1. SnBr₂I₂ (C2/c), at 1.5 GPa: r²SCAN+D3(BJ) volume 36.3 Å³/atom
2. Ga₅NAs₄ (R3m): DFT (r2SCAN) volume 20.4 Å³/atom
3. CdNaPSe₄ (I-4): vdW-DF3-opt2 volume 29.9 Å³/atom
4. anatase-type zirconium dioxide: DFT (r2SCAN) volume 14.4 Å³/atom; vs experiment: ZrO2 (P21/c): volume = 11.88 Å³/atom (diffraction)
5. AsTeCl (P6₃mc): DFT (LDA) volume 25.3 Å³/atom
6. SnSrSe₂ (Cm): r²SCAN-L volume 29.9 Å³/atom
7. ReB₃ (rhenium triboride) (R-3m): LAK volume 9.2 Å³/atom
8. BiSI (P21/m): r²SCAN+rVV10 volume 34.8 Å³/atom; vs experiment: BiSI (Pnma): volume = 29.62 Å³/atom (diffraction)
9. LaKSe₂ (R-3m): DFT (PBEsol) volume 31.4 Å³/atom
10. 4H-copper (P6₃/mmc): DFT (PBEsol) volume 11.4 Å³/atom; vs experiment: Cu (Fm-3m): volume = 11.83 Å³/atom (diffraction)
11. LaGa3 (Pmmn): DFT (r2SCAN) volume 21.6 Å³/atom
12. ordered InAs₀.₂₅Sb₀.₇₅ (P-4m2): TM volume 32.8 Å³/atom